DFT results

compound  symmetry  case  theory  V/N [Å^3/atom]  measured
Sb8Se3Te  P3m1  -2.4% biaxial strain in the (0001) plane  DFT (PBEsol)  27.4  -
cesium chloride  Pm-3m  (110) in-plane biaxial strain of -1.5%  MS2  34.7  unstrained CsCl (Pm-3m): volume 35.04 Å³/atom (diffraction)
alpha-aluminum oxide  R-3c  (0001) in-plane biaxial strain of -1.2%  rigid-ion Morse (force field)  8.2  unstrained Al2O3 (R-3c): volume 8.47 Å³/atom (diffraction)
Zn₃Ba₂As₂O₂  I4/mmm  (100) in-plane biaxial strain of -1.5%  PBEsol+D3  17.8  -
PbSi₇C₈  P3m1  -  GFN1-xTB (tight binding)  11.9  -
Pb₃S₂Se  I4/mmm  -  DFT-LDA  25.4  -
CuPt-ordered InGaSb2  R3m  -  DFT (PBEsol)  31.6  -
Ti₂CaBaO₆  P4/mmm  [110] axis strained uniaxially by -0.8%  CHGNet 0.3.0 (machine-learned potential)  12.4  -
MnP-type NiSi  Pnma  +1.2% biaxial strain in the (001) plane  DFT (PBEsol)  11.9  unstrained NiSi (Pnma): volume 12.15 Å³/atom (diffraction)
MoTaN₂  P4/mmm  -  MACE-MPA-0 (machine-learned potential)  10.7  -
Ta₄SrEu₃O₁₄  Immm  -  PBE+U  14.1  -
AlGd₂Mg₂Si₄  Cmce  -  PBE+U  19.7  -
CHf2O6  C2  -  DFT (PBEsol)  13.2  -
ZrCe₂O₆  P-3m1  -  SevenNet-l3i5 (machine-learned potential)  12.8  -
PdSi2  I4/mcm  -  WC  14.9  -
TaNbHf3Mn  R3m  -  DFT (PBE)  19.2  -